PBE0 gives MnCd2S3 (space group P6_3mc) ((11-20) plane strained biaxially by +2%) (remark: not the ground state) a calculated band-gap energy of 2.51 eV.

r²SCAN gives ordered Sn0.2Si0.8C (space group P3m1) a directional harmonic mean hole mass ⟨1/m_h*⟩⁻¹ of 0.600 m0.

r²SCAN gives wurtzite-derived Mg2SbN3 (remark: without LO-TO splitting) a highest Γ-point phonon frequency of 741 1/cm.

SCAN+rVV10 gives ScY2MgO (space group P4/mmm) an electronic DOS in a window of about ±0.2 eV centered on the Fermi energy of 0.809 states/eV per atom.

SevenNet-l3i5 (machine-learned potential) gives Ti2CuSn (space group P4/mmm) a heat of formation of -0.25 eV/atom.

optB88-vdW predicts that As2O2Se (space group I4/mmm) has a volume per atom of 15.3 A^3/atom.

HSE predicts that W3VCN3 (space group Pmm2) has an electronic DOS in a window of about ±0.2 eV centered on the Fermi energy of 0.350 states/eV per atom.

GGA-PBEsol gives InScNa2Br6 (space group R3) a volume per atom of 30.9 A^3/atom.

SevenNet-l3i5 (machine-learned potential) gives AlGaLiSc (space group Pmmm) (remark: doubtful: it relaxed to a cell whose proportions differ from the given one's by over 8%) a wavenumber of the lowest-lying optical phonon at the Brillouin zone centre (negative if imaginary) of 104.1 1/cm.

GGA-PBEsol gives AlGa2La4 (space group R-3m) (remark: without LO-TO splitting) a highest Γ-point phonon frequency of 207 1/cm.

CHGNet 0.3.0 (machine-learned potential) gives SnS2 (space group Fd-3m) (-1.2% strain applied along the [001] axis) (remark: without LO-TO splitting) a highest Γ-point phonon frequency of 292 1/cm. Experiment gives unstrained SnS2 (P-3m1) a highest zone-centre phonon of 339 cm⁻¹ (single crystal, room-temperature far-infrared reflectivity).

HSE gives ordered Sn0.5Ge0.5 (space group P3m1) (under 1.5 GPa) a calculated band-gap energy of 0.00 eV.